Calculations on perovskite KMgF<sub>3</sub> (space group Pm-3m) with GW (G₀W₀@PBE) yield a calculated energy gap of 11.41 eV. With r²SCAN, we obtain for Li2CN2 (space group I4/mmm) (+2% uniaxial strain along [001], other dimensions held) an average electron effective mass of 0.70 m0. Experimentally, Mg (P63/mmc) at ambient pressure has a volume of 23.79 Å³/atom (diffraction). Calculations on hexagonal close-packed Mg (at 2 GPa) with GGA-PBEsol yield an atomic volume of 21.4 Å^3/atom. With PET-OMAD-S (machine-learned potential), we obtain for Ba<sub>2</sub>PI (space group R-3m) a G<sub>Hill</sub> of 13.65 GPa, an aggregate Young's modulus Y (VRH) of 34.60 GPa, an elastic tensor component C<sub>11</sub> of 45.79 GPa, an elastic tensor component C<sub>12</sub> of 13.32 GPa, an elastic tensor component C<sub>13</sub> of 17.85 GPa and an elastic tensor component C<sub>33</sub> of 34.33 GPa. Calculations on cubic BP (-1.5% isotropic strain within the (001) plane) with GFN1-xTB (tight binding) yield an E<sub>strained</sub> − E<sub>unstrained</sub> of 5.885 meV/atom and a half-trace of the in-plane stress tensor (compression negative) of -5.369 GPa. With SevenNet-l3i5 (machine-learned potential), we obtain for rock-salt HfN (uniaxial strain ∥ [001]: +3%) a lowest Γ-point phonon frequency excluding acoustic modes (imaginary reported as negative) of 351.3 1/cm. Calculations on TaHf<sub>2</sub>C<sub>3</sub> (space group P-3m1) (at the lattice parameters of TaNb<sub>2</sub>C<sub>3</sub>) with GGA-PBEsol yield a phonon-limited in-plane resistivity ρ<sub>ab</sub> at room temperature of 13.92 micro-ohm cm, a 300 K lattice-scattering resistivity along c of 12.16 micro-ohm cm, a λ of 0.392 and an electron mean free path at room temperature of 9.901 nm. In experiments on PbTe (Fm-3m) at ambient pressure, the longitudinal speed of sound is 2910 m/s (300 K, ultrasonic pulse-echo), the transverse speed of sound is 1610 m/s, or 1.61 km/s (300 K, ultrasonic pulse-echo) and the Debye temperature is 130 K (calorimetric, average over 20-260 K). In experiments on PbTe (rock salt, Fm-3m) at ambient pressure, the Poisson's ratio is 0.28 (ultrasonic sound velocity). With GGA-PBEsol, we obtain for rock-salt PbTe (at 2 GPa) a Voigt-Reuss-Hill Poisson ratio ν<sub>VRH</sub> of 0.266, a longitudinal sound velocity v<sub>l</sub> (polycrystalline) of 3.291 km/s, an aggregate shear-wave velocity V<sub>S</sub> of 1.858 km/s and a Debye temperature Θ<sub>D</sub> from the average sound velocity of 193.6 K. As measured, K (Im-3m) has a volume of 71.77 Å³/atom (66 K, diffraction). Calculations on face-centered cubic K with GGA-PBEsol yield an atomic volume of 71.1 Å^3/atom. Calculations on NiAs-type PtSn (at 6 GPa) with DFT-LDA yield a lowest Γ-point phonon frequency excluding acoustic modes (imaginary reported as negative) of 88.51 1/cm. Calculations on Nb<sub>2</sub>GaC MAX phase with GGA-PBEsol yield a resistivity ρ at 300 K of 21.0 micro-ohm cm. When LiH (Fm-3m) at ambient pressure is measured, the volume is 8.45 Å³/atom (diffraction). With DFT-LDA, we obtain for LiH (space group Fm-3m) (at 10 GPa) an atomic volume of 6.2 Å^3/atom. With LAK, we obtain for Al2PSb (space group P-4m2) (remark: doubtful) an average electron effective mass of 0.27 m0. With revPBE, we obtain for AlB2-type ScB<sub>2</sub> a mean density of states in a window of roughly ±0.2 eV centred on E<sub>F</sub> of 0.311 states/eV per atom and a mean Fermi speed of 5.946 10⁵ m/s. Experimentally, ZrB2 (P6/mmm) has a C33 of 436.1 GPa (single crystal, 300 K), a C44 of 247.5 GPa (single crystal, 300 K), a Poisson's ratio of 0.14 (298 K) and a Debye temperature of 585 K (calorimetric, low temperature, acoustic modes only convention, low-temperature heat capacity). Calculations on AlB2-type ZrB<sub>2</sub> with GGA-PBEsol yield an elastic tensor component C<sub>33</sub> of 453.7 GPa, an elastic tensor component C<sub>44</sub> of 266.2 GPa, a Voigt-Reuss-Hill Poisson ratio ν<sub>VRH</sub> of 0.134, a longitudinal sound velocity v<sub>l</sub> (polycrystalline) of 9.632 km/s, an aggregate shear-wave velocity V<sub>S</sub> of 6.262 km/s and a Debye temperature Θ<sub>D</sub> from the average sound velocity of 946.1 K. With GGA-PBEsol, we obtain for SrWSe4 (space group I41/a) (remark: doubtful) a direction-averaged optical dielectric constant of 8.292 and a long-wavelength refractive index n<sub>∞</sub> averaged over polarisation directions of 2.880. With r²SCAN, we obtain for MoRuRhAl (space group P4mm) (at the lattice parameters of NbRuRhAl) a mean density of states in a window of roughly ±0.2 eV centred on E<sub>F</sub> of 0.773 states/eV per atom, a mean Fermi speed of 3.647 10⁵ m/s, a direction-averaged Drude plasma frequency of 4.920 eV, a basal-plane Drude plasma energy ħω_p of 5.356 eV, an ω<sub>p</sub> ∥ c of 3.906 eV and an orientationally averaged ρλ figure of merit of 9.106 10⁻¹⁶ Ω m². With PET-OMAD-S (machine-learned potential), we obtain for FeSi-type RuSi (space group P213) a Debye temperature Θ<sub>D</sub> from the average sound velocity of 468.7 K. Calculations on Sr3Ga3SiGe2H3 (space group R3) with GGA-PBEsol (remark: doubtful) yield a static dielectric constant κ of 22.3. In the lab, BaSe (Fm-3m) at ambient pressure shows a volume of 35.94 Å³/atom (diffraction). Calculations on rock-salt BaSe (space group Fm-3m) (at 2 GPa) with MS2 yield an atomic volume of 34.7 Å^3/atom. Calculations on NaNCO (space group R3m) (+1% isotropic strain within the (0001) plane) with GGA-PBEsol yield a bulk modulus B<sub>0</sub> of 25 GPa. As measured, PbS (rocksalt, Fm-3m) at ambient pressure has a smallest direct gap of 0.41 eV (300 K). Calculations on B1 PbS (at 2 GPa) with GGA-PBEsol (remark: doubtful: the gap is so narrow that the bands may be crossed or inverted) yield a calculated minimum direct band gap of 0.068 eV. With PET-OMat-S (machine-learned potential), we obtain for Mo3Ni (space group Pm-3m) (remark: without LO-TO splitting) an ω<sub>max</sub>(Γ) of 246 1/cm. When unstrained AuIn2 (Fm-3m) is measured, the resistivity is 6.3 μΩ cm (273 K). With r²SCAN, we obtain for AuIn<sub>2</sub> (space group Fm-3m) (uniaxial strain ∥ [110]: +2%) a resistivity ρ at 300 K of 8.1 micro-ohm cm. Calculations on ZrSiC<sub>2</sub> (space group P3m1) with GGA-PBEsol yield a bulk modulus B<sub>0</sub> of 165 GPa. Calculations on famatinite (Cu<sub>3</sub>SbS<sub>4</sub>) (at 8 GPa) with GGA-PBEsol yield a volumetric strain of -7.773 %. Measurements on unstrained PtS (tetragonal, B17, P42/mmc) find an optical gap of 0.8 eV (polycrystal). With GLLB-SC, we obtain for PtS (space group P42/mmc) (+1% uniaxial strain along [001], other dimensions held) a calculated energy gap of 1.16 eV. With DFT-LDA, we obtain for CsCl-type CoAl (+2.25% equibiaxial strain in (111), other strain components zero) a mean density of states in a window of roughly ±0.2 eV centred on E<sub>F</sub> of 0.475 states/eV per atom, a mean Fermi speed of 3.063 10⁵ m/s, an E<sub>strained</sub> − E<sub>unstrained</sub> of 16.85 meV/atom and a half-trace of the in-plane stress tensor (compression negative) of 10.49 GPa. Calculations on ZnGeN<sub>2</sub> (space group R-3m) (+2.4% isotropic strain within the (0001) plane) with mBJ yield a hole effective mass (harmonic mean over directions) of 0.734 m0. When unstrained AlAs (F-43m) is measured, the volume is 22.67 Å³/atom (diffraction). With DFT-LDA, we obtain for AlAs (uniaxial strain ∥ [110]: -1.5%) an atomic volume of 22.2 Å^3/atom. With GGA-PBEsol, we obtain for Lu<sub>2</sub>VAsO<sub>8</sub> (space group I-4m2) an atomic volume of 12.7 Å^3/atom. Calculations on HfSiC<sub>2</sub> (space group R3m) with rSCAN (remark: doubtful: it includes the strain energy of another functional's geometry) yield an E<sub>form</sub> of -0.13 eV per atom.